1. TiCuB in P-3m1, -1.5% biaxial strain in the (0001) plane: PET-MAD-S 1.6 (machine-learned potential) volume 11 Å³/atom
2. CdO in Pm-3m, at 12 GPa: PET-OMAD-S (machine-learned potential) volume 11 Å³/atom; vs lab value: CdO (Fm-3m) at ambient pressure: volume 12.95 Å³/atom (diffraction)
3. Ge₂H₄O₂SSe in Pc: HSE06+D3 volume 15 Å³/atom
4. Fe₂N in Pbcn: PET-OMat-S (machine-learned potential) volume 9 Å³/atom; vs lab value: Fe2N (P-31m): volume 9.75 Å³/atom (diffraction)
5. PtRaCl₆ in R3̄m, -0.75% biaxial strain in the (0001) plane: SG4 volume 26 Å³/atom
6. Co₆MoTi in P6̄m2, at 16 GPa: r2SCAN meta-GGA volume 11 Å³/atom
7. Mg2Cd2ZnS5 in P1, P1 order with 60% unlike pairs: DFT (PBEsol) volume 23 Å³/atom
8. SnGaFe₄Os₂ in Amm2: DFT (PBEsol) volume 13 Å³/atom
9. ordered Mg₀.₅Hg₀.₅Se in Cc: DFT (PBEsol) volume 28 Å³/atom
10. Sn3PbTe4 in Pm-3m: DFT (PBEsol) volume 32 Å³/atom
11. Ni₄Pt₃Ge₄ in P3m1: PET-OMat-S (machine-learned potential) volume 14 Å³/atom
12. VNb2WSi4 in Pmmm, at 12 GPa: r2SCAN meta-GGA volume 14 Å³/atom
13. ordered W₀.₇₅Mo₀.₂₅S₂ in Imm2, -3% biaxial strain in the (010) plane: GFN1-xTB (tight binding) (remark: doubtful: it relaxed to a cell whose proportions differ from the given one's by over 8%) volume 16 Å³/atom
14. MgZnS2 in Cc: HSE06 hybrid DFT volume 21 Å³/atom
15. V₄Ti₃Nb₂ in P3̄m1, +1% biaxial strain in the (0001) plane: PET-OMat-S (machine-learned potential) volume 16 Å³/atom
16. AlAu₂BSe₄ in I4̄: HSE06 hybrid DFT volume 21 Å³/atom
17. CdMgGe₂As₄ in P1: r2SCAN meta-GGA volume 25 Å³/atom
18. Ca3LaS4 in Cmmm: DFT (PBEsol) volume 23 Å³/atom
19. Sn₃In₅ in P4/mmm: PET-OMAD-S (machine-learned potential) (remark: doubtful: it relaxed to a cell whose proportions differ from the given one's by over 8%) volume 26 Å³/atom
20. BiSnIn in Pnma, +1% biaxial strain in the (010) plane: MACE-MPA-0 (machine-learned potential) volume 30 Å³/atom
21. CuMn₄Hf₅ in P4/mmm: N12 volume 15 Å³/atom
22. Chevrel-phase Mo₃Te₄, -0.8% biaxial strain in the (11-20) plane: r²SCAN0 volume 26 Å³/atom; vs lab value: unstrained Mo3Te4 (R-3): volume 24.94 Å³/atom (293 K, diffraction)
23. VRuLaSi₂ in I4̄m2: DFT (PBEsol) volume 17 Å³/atom
24. AlAsS4 in I-4: DFT (PBEsol) volume 23 Å³/atom